Calculated properties

We ran r²SCAN on the barium yttrium manganese oxide Ba3Y2Mn4O11 (I4/mmm, No. 139) and found that its formation energy per atom is -2.8 eV atom⁻¹. When LaMnO3 (C2/c) is calculated with r2SCAN+U, the maximum magnetic moment on an individual atom is 3.46 Bohr magnetons, the saturation magnetic polarisation J_s is 0.77 T, the spin polarization ratio at the Fermi energy (absolute value) is 100 % and the energy change from FM to the most stable non-FM ordering is 95 meV per magnetic atom. Experiment gives LaMnO3 (orthorhombic, Pnma) an ordered moment of 3.7 μB (for Mn, 4.2 K). When the manganese vanadium oxide Mn2VO4 (C2/c, No. 15) is calculated with r²SCAN (remark: the magnetic order is undecided), the net spin moment is 0.0 Bohr magnetons per atom. When the tungsten rhenium boride WReB (Ima2, No. 46) is calculated with r²SCAN, the theoretical density is 17.77 g/cm3, the formation energy with respect to competing phases is 9 meV per atom, the crystal binding energy relative to isolated atoms is 7.50 eV atom⁻¹ and the DOS(E_F) is 0.48 per eV per atom. We ran HSE on cesium aluminate (Fd-3m, No. 227) and found that its mean atomic volume is 17 A^3/atom. Experiment gives it a volume of 16.60 Å³/atom (diffraction). When the lanthanum vanadium iodide LaVI6 (R3, No. 146) is calculated with r2SCAN+rVV10, the mean atomic volume is 40 A^3/atom. When Nb4SiTe2S2 (I4/mmm, No. 139) is calculated with r2SCAN+rVV10, the shear modulus is 41 GPa and the elastic modulus (E) is 100 GPa. When the holmium molybdenum ruthenium germanide HoMo2Ru4Ge2 (P4/mmm, No. 123) is calculated with GGA-PBE, the bulk elastic modulus is 178 GPa. When the nickel osmium oxide NiOsO4 (P2/c, No. 13) is calculated with r²SCAN, the net spin moment is 0.0 Bohr magnetons per atom. We ran r²SCAN on magnesium tin nitride (I4_1/amd, No. 141) and found that its mean atomic volume is 11 A^3/atom. We ran r2SCAN+U+rVV10 on MnFeCl6 (P1) (remark: the magnetic order is undecided) and found that its net spin moment is 0.0 Bohr magnetons per atom. When LiGaBO3 (P-1, No. 2) is calculated with HSE, the net spin moment is 0.0 Bohr magnetons per atom.